Computed values

compound & space group & system & method & result & experiment \\
\hline
GeHfO4 & F-43m & In substituting for Hf, 1 in 4 & PET-OMat-S (machine-learned potential) & substitution energy 8.27 eV & - \\
tetragonal InTe(101) & I4/mcm & 5.4 Å thick film & PBEsol & theoretical band gap 0.53 eV & bulk InTe (I4/mcm): band gap 0.22 eV (polycrystal, optical absorption) \\
trigonal In₂AlAs₂Sb & P3m1 & - & MACE-MPA-0 (machine-learned potential) & energy of formation -0.23 eV per atom & - \\
MnP-type PtGe(100) & - & 11.4 Å thick film & LDA & surface energy 1.66 J/m² & - \\